Ta5WAu2 [P-4m2] | r2SCAN+SOC | computed bandgap energy 0.00 eV
Mg3BN3 (magnesium boron nitride) [P4/mmm] | DFT-HSE06 | computed bandgap energy 1.25 eV
VGaO3(010) surface [Cmcm], slab thickness = 6.0 Å | PBEsol+DMFT (remark: not the ground state) | computed bandgap energy 1.45 eV
ZrNi3Zn2 [P-3m1] | AM05 | computed bandgap energy 0.00 eV
Ti5Au2Al(100) surface [I4/mmm], slab thickness = 6.0 Å | DFT-PBEsol | computed bandgap energy 0.00 eV
Hf5AlPb2, (101) slab, thickness: approx. 7 Å | DFT-HSE06 | computed bandgap energy 0.00 eV
Hf4AuGaN2 [P-6m2] | DFT-PBEsol | computed bandgap energy 0.00 eV
SrIrSi [P4/nmm], (100) surface, 6.1 Å film | DFT-HSE06 | computed bandgap energy 0.00 eV
K2HgGeSe4 [I-42m] | HISS | computed bandgap energy 2.82 eV
Ba3CaAg4Se2Te2F4 [I4mm] | DFT-HSE06 | computed bandgap energy 1.95 eV
SrAg2Al2 [P4/nmm], (110) surface, 8.8 Å film | DFT-HSE06 | computed bandgap energy 0.00 eV
TlAlPo2 [I4/mcm] | DFT-HSE06 | computed bandgap energy 0.69 eV
HfPd2Ag(110) surface [P4/mmm], slab thickness = 7.2 Å | HSE12s | computed bandgap energy 0.00 eV
Ca2Pt2In(100) surface [C2/c], slab thickness = 9.7 Å | DFT-PBEsol | computed bandgap energy 0.00 eV
Mg2PdGa3(10-10) surface [P6_3/mmc], slab thickness = 13.6 Å | r2SCAN+D3(BJ) | computed bandgap energy 0.00 eV
scheelite-type LuVO4 [I41/a], (101) surface, 13.5 Å film | DFT-PBEsol | computed bandgap energy 2.75 eV; vs experimental value: bulk LuVO4 (I41/amd): band gap = 3.76 eV (optical absorption)